DFT results

* MoW (P4/mmm): PBE E_f 0.00 eV per atom
* Zr7P4O8 (P-1), +1.5% uniaxial strain along [010], other dimensions held: SevenNet-0 (machine-learned potential) E_strained − E_unstrained 1.139 meV per atom, axial stress under uniaxial loading (tensile positive) 1.445 GPa
* selenium (Se) (P3₁21), +2% uniaxial strain along [0001], other dimensions held: PBE+D3 E_strained − E_unstrained 2.648 meV per atom, axial stress under uniaxial loading (tensile positive) 1.719 GPa
* Ga2SeS (P-6m2): PBE+D3(BJ) unit cell dimension a 3.681 Å, lattice constant c 15.70 Å, mass density 4.513 g/cm³, average nearest-neighbor distance ⟨dNN⟩ 2.406 Å
* K2GeF6 (P-3m1), +1.5% uniaxial strain along [0001]: PBEsol atomic volume 14.3 Å³ per atom; vs experiment: unstrained K2GeF6 (P-3m1): volume = 14.13 Å³/atom (diffraction)
* Sb₄Si₂Sr₃ (C2/c): PBE0@PBE calculated band-gap energy 1.65 eV
* BiF₄Rb (R3̄m), on the lattice of KBiF4: r2SCAN minimum optical phonon frequency ω_min at the Γ point (imaginary modes negative) 47.06 cm⁻¹
* Au₂KRb (Fm3̄m), at 4 GPa: MACE-MPA-0 (machine-learned potential) atomic volume 28.4 Å³ per atom